SevenNet-0 (machine-learned potential) gives Sc4CoZnGa2 in R-3m an incompressibility of 84 GPa. PBEsol predicts that Sr$_{2}$RuNbO$_{6}$ in Fm$\bar{3}$m, No. 225 has a density of states within about 0.4 eV of the Fermi energy of 0.333 states/eV per atom, a spin polarisation near the Fermi level of -34.24 % and a highest spin magnetic moment among all atomic sites of 0.695 μB. LDA predicts that Hf2Sn2S2Se5Te in P3m1 (2 + 2 superlattice) has a density of states within about 0.4 eV of the Fermi energy of 0.144 states/eV per atom. r²SCAN gives ScNbCN in P$\bar{6}$m2, No. 187 (2:2 superlattice) a calculated density of 5.999 g/cm^3, an average nearest-neighbor distance of 2.238 Å, a unit cell dimension a of 3.130 Å, a lattice parameter c of 10.70 Å, an average distance between N and its 6 nearest neighbours of 2.245 Å and an average distance between C and its 6 nearest neighbours of 2.251 Å. HSE06 predicts that AgCuAuI4 in I-4 has a density of states within about 0.4 eV of the Fermi energy of 0.604 states/eV per atom. LDA predicts that GaBiS in C2/m, No. 12 (remark: doubtful: it includes the strain energy of another functional's geometry) has an E$_{form}$ of -0.37 eV/atom. r²SCAN gives Heusler MnCo$_{2}$Si in Fm$\bar{3}$m, No. 225 a total magnetic moment per atom of 1.25 Bohr magnetons per atom. Experiment gives it a saturation moment per atom of 1.268 μB (L2_1 full Heusler, 4 K, neutron diffraction). LDA gives a sheet of LuOBr an electron affinity (EA) of 3.65 eV. PET-OMat-S (machine-learned potential) predicts that Mo$_{3}$W$_{3}$Si$_{2}$ in R32, No. 155 (1:1 superlattice) has a Debye temperature derived from elastic moduli of 463.6 K. HSE06 predicts that Ti$_{4}$ZnRh in P4/mmm, No. 123 (1:1 superlattice) has a density of states within about 0.4 eV of the Fermi energy of 0.414 states/eV per atom. SCAN predicts that V5Pd in P4/mmm (remark: doubtful: it includes the strain energy of another functional's geometry) has an E$_{form}$ of -0.11 eV/atom. r²SCAN predicts that TiVN$_{2}$ in R$\bar{3}$m, No. 166 (2:2 superlattice) has a V/N of 9.1 Å^3/atom. r²SCAN gives SrAgIn$_{2}$Sn in I4mm, No. 107 a unit cell dimension a of 4.655 Å, a lattice parameter c of 12.48 Å, a calculated density of 6.677 g/cm^3, an average nearest-neighbor distance of 2.925 Å and an average distance between Ag and its 5 nearest neighbours of 2.800 Å. PBEsol predicts that YBiIn$_{2}$O$_{6}$ in P$\bar{3}$m1, No. 164 (1:1 superlattice) has a V/N of 14.6 Å^3/atom. PET-OMat-S (machine-learned potential) gives CoNiPdInSb in Pmm2, No. 25 (1:1 superlattice) an incompressibility of 124 GPa. PET-OMat-S (machine-learned potential) gives Rh$_{5}$Pb in Cmmm, No. 65 a V/N of 15.5 Å^3/atom.